Computed values

crystal & symmetry & functional & remark & E$_f$ [eV atom⁻¹] & measured \\
\hline
delafossite CuScO$_2$ & R-3m, rhombohedral & DFT-PBEsol & - & -2.43 & - \\
SnSi & Pmma, orthorhombic & PET-OMAD-S (machine-learned potential) & - & 0.13 & - \\
Pb$_2$CGe & R3m, rhombohedral & DFT-PBE & - & 0.97 & - \\
Ag$_3$AsS$_3$ & R3c, rhombohedral & PET-OMat-S (machine-learned potential) & doubtful: it relaxed to a cell whose proportions differ from the given one's by over 8% & -0.11 & formation enthalpy -0.1648 eV/atom (powder, 298 K, high-temperature reaction calorimetry) \\
Cd3ZnSe4 & Pmm2 & DFT-PBE & - & -0.64 & - \\
Sc$_2$Hf$_2$Cu$_3$Ag & I4mm, tetragonal & PET-OMat-S (machine-learned potential) & - & -0.15 & - \\
hexagonal YH3O3 & P63/m & DFT (r2SCAN) & doubtful: it includes the strain energy of another functional's geometry & -2.10 & formation enthalpy -2.125 eV/atom (298 K) \\
rammelsbergite (NiAs$_2$) & Pnnm, orthorhombic & DFT (LDA) & - & -0.32 & - \\